First-principles data

MgB4O7 in P6_122 by r2SCAN+rVV10 => E_f -2.7 eV atom⁻¹
AgBi2GaO5 in Pc by r2SCAN+rVV10 => volume per atom 15 Å³/atom
CoSc2VN4 in P-1 by r²SCAN => volume per atom 10 Å³/atom
ordered K0.5Na0.5TiTe2 in P-3m1 by r²SCAN => bulk modulus B0 34 GPa
CoScZrO5 in Pbam by r2SCAN+U => E_f -2.9 eV atom⁻¹
Ti2O3 in Immm by r2SCAN+U => theoretical band gap 0.7 eV [expt.: Ti2O3 (corundum, R-3c): band gap = 0.2 eV (optical conductivity)]
SrScAlTiO6 in Pc by r²SCAN => E_f -3.4 eV atom⁻¹
AgCoBr3 in R3c by HSE06 => HSE06 mean altermagnetic band splitting 0.031 eV
ScO2 in P4_2/nmc by r²SCAN => shear modulus 92 GPa, E 235 GPa
CrTiNb8O7 in P4/mmm, (001) surface, no spin by GGA-PBEsol => surface formation energy 1.3 J m-2
β-MnO2 in P4_2/mnm by r2SCAN+U => shear modulus 118 GPa, E 306 GPa
SbBr2Cl9 in P-1 by r2SCAN+rVV10 => shear modulus 5 GPa, E 13 GPa
AlTiTaN4 in Imma by r²SCAN => volume per atom 11 Å³/atom
MnFeSi2 in P2_1, ISPIN = 1 by r²SCAN => volume per atom 11 Å³/atom
Ag2MnCO2F6 in P-1, start: HSE06 by spin-polarised G0W0@HSE06 => HSE06+G0W0 offset of the lowest empty d level above the conduction band minimum 0.00 eV
CaMgO2 in R-3m by r²SCAN => theoretical band gap 5.0 eV
Al3C2 in P-1, ISPIN = 1 by r²SCAN => E_f -0.2 eV atom⁻¹
Y2MnBBi in C2/m by r2SCAN+rVV10 => maximum on-site magnetic moment 2.94 μ_B, magnetization 0.00 T, spin polarization ratio at the Fermi energy (absolute value) 0.00 %, energy by which FM order is favored over the best competing order -51 meV per magnetic atom
Sn(SeO3)2 in P-3 by r2SCAN+U+rVV10 => volume per atom 14 Å³/atom
NiSc2F10 in C2/m by the RPA on formation and cohesion (on r2SCAN's orbitals) => random-phase-approximation (RPA) formation energy -3.04 eV atom⁻¹, E_coh (RPA) 4.53 eV atom⁻¹
Ge2MoO7 in P21 by r2SCAN+rVV10 => volume per atom 10 Å³/atom
Cu3Cd2Zn in R-3m by r2SCAN+rVV10 => bulk modulus B0 118 GPa
Y8CrCo15 in R-3m, double counting: fixed, bands: pbesol, kelvin: 600 by PBEsol+DMFT at 600 K with a fixed double counting, paramagnetic => DMFT-calculated electronic gap of the paramagnet 0.0 eV, DMFT persistent local moment 2.94 μ_B, DMFT instantaneous local magnetic moment 3.37 μ_B
CaMnAl2O6 in C2 by r2SCAN+U => net magnetic moment μ 0.0 μ_B/atom